First-principles data

formula & symmetry & system & method & remark & result & experiment \\
\hline
one adsorbed Cu atom at an A-type step (square microfacet) of Cu(111) with an alternating Cu–Co step edge & - & - & RPBE & the same calculation in r2SCAN+rVV10 missed its lab check on metal adatoms; the added element's arrangement is assumed & adsorption energy at the step foot, relative to the free atom (negative = bound) -2.869 eV & - \\
clean AlN(11-20) & - & reaction Si (adatom) + Al (top layer) → Si (top layer) + Al (adatom) (an adatom's exchange into the top layer), 1.07 nm² cell & rev-vdW-DF2//r²SCAN+rVV10 & not checked against measurements; its electronic state is in doubt & E$_{act}$ 1.63 eV; energy barrier of the reverse step 2.01 eV & - \\
cubic Al (aluminium) & No. 225 & P substituting for Al at an intrinsic stacking fault (ISF) on (111) & RPBE on rescaled r²SCAN geometries (VASP) & not checked against measurements & E$_{seg}$ at the site nearest the fault plane, negative for binding -0.088 eV & - \\
gaseous GaFCl2 & - & name: dichlorofluorogallium & CCSD(T)//ωB97X-D3(BJ) & - & vertical ionization energy 12.41 eV & - \\
reaction Rh(Cp)* + O* → Rh* + cyclo[CH(O)CHCHCHCH]* on Rh(111) & - & - & rev-vdW-DF2 & the saddle is only one stage's, and another may be higher; DFT didn't follow the whole path & length of the breaking Rh-C bond in the transition state 2.20 Å; transition-state C–O distance for the bond being formed 2.03 Å; transition-state imaginary-mode wavenumber with immobile slab atoms, sign dropped 370 cm^-1; total net Bader charge of the adsorbed species in the TS geometry -0.34 e; ZPE correction to the forward barrier -0.10 eV & - \\
In-Ga-Zn oxide (amorphous, 2:2:1 metal atomic ratio) & - & O atom (bonded to 1 Ga and 2 Zn; 3.21 Å from the defect) at interstitial H (charge -1; as H on metal; nearest metals Zn at 1.8 Å, In at 1.8 Å, Ga at 2.5 Å, Ga at 3.1 Å and In at 3.2 Å) & LAK on r²SCAN geometries & such values missed their lab check; a learned potential made the glass; usually not the lowest form at this charge & ¹⁷O quadrupole coupling C_Q (eQV_zz/h) 2.84 MHz & - \\
InGaZnO$_4$ (amorphous) & - & O atom (neighbours Ga at 1.93 Å (which has 4 O), In at 2.16 Å (5 O), In at 2.17 Å (6 O), In at 2.34 Å (6 O); 2.5 Å from the defect) at an O vacancy (charge 0; the missing O was bonded to 3 In and 1 Ga; nearest metals In at 1.8 Å, In at 2.0 Å, In at 2.2 Å, Ga at 2.4 Å and Ga at 3.3 Å) & HSE06 ΔSCF on r²SCAN geometries & not checked against measurements; a learned potential made the glass & O 1s core-level shift (CLS) from the mean O binding energy in the pristine film 0.11 eV & - \\
the gas-phase ion-pair formation e⁻ + Rh(allyl)(CO)2 → Rh(CO)2⁻ + allyl⁺ + e⁻ & - & - & r²SCAN-D4//ωB97X-D3(BJ) & not checked against measurements & thermodynamic threshold energy at 0 K 9.24 eV & - \\
reaction MoH2(EtCp)2(g) + 2 (CH3)3CNH2(g) → Mo(s) + 2 CH3CN(g) + 9 C2H4(g) & - & - & ωB97M-V with measured sublimation enthalpies & this method missed its lab check & heat of reaction at 298 K (ΔH) 7.38 eV & - \\
β-trisilicon tetranitride & No. 176 & Se on the N site (Se$_{N}$), net charge -3, at the N lattice position having 3 Si atoms 1.73 to 1.74 Å away & r²SCAN & - & Bader charge of one Si atom 1.4 Å from the defect center 2.30 e; mean Bader charge on 2 Si atoms at 2.1 Å from the defect centre 1.87 e; Bader charge of one Si atom 2.5 Å from the defect center 2.99 e; mean Bader charge on 2 N atoms at 2.6 Å from the defect centre -2.29 e; mean Bader charge on 2 N atoms at 2.7 Å from the defect centre -2.27 e; 2-atom average QTAIM charge for the lower-valued of 2 kinds of N site 3.3 Å from the defect centre -2.34 e & - \\
amorphous HfO2 with 6.7 OH per nm² & - & reaction HfCl4 → HfCl3* + Cl* at a full inhibitor layer of butanethiol (bound by BuSH + OH* → C4H9S* + H2O; 3.3 per nm²), less one molecule per cell,, 1.19 nm² cell, gas at 10 Pa & transition-state theory on r²SCAN+rVV10 & not checked against measurements; one patch of a glass that a learned potential made; with estimated vibrations & log10 of the forward prefactor in s⁻¹ at 250 °C, with the adsorbed state as the initial state 11.6; log10 of the rate constant from the adsorbed state in s⁻¹ at 250 °C 3.9 & - \\
cubic NiAl (nickel monoaluminide) & No. 221 & (401) facet, unreconstructed vicinal with (100) terraces ending in Al, minimum-energy edge termination in PBEsol with chemical potentials halfway between their limits, least coordinated site 8-coordinate Al, 0.5 Al missing per repeat compared with bulk and terraces & RPBE on rescaled PBEsol geometries & not checked against measurements & work function 4.06 eV & NiAl (Pm-3m): work function = 4.8 eV (single crystal, (110) face) \\